First-principles data

At the HSEsol level, K3SbS4 [Cmc21] shows a computed E_gap of 3.4 eV. According to vdW-DF-cx, hexagonal close-packed rhenium has a B0 of 390 GPa. Experimentally, it has a bulk modulus of 372 GPa (hcp, earlier compression experiment). At the DFT (r2SCAN) level, corundum-type vanadium sesquioxide [R-3c, no. 167] shows a ΔHf of -2.6 eV per atom. As measured, it has a formation enthalpy of -1228 kJ/mol. At the B3LYP level, Cu1 Rb1 Se3 Zr1 [Cmcm, no. 63] shows a computed smallest valence-to-conduction band separation at the same k-point of 1.52 eV. Measurements on it find a band gap of 0.95 eV (diffuse reflectance).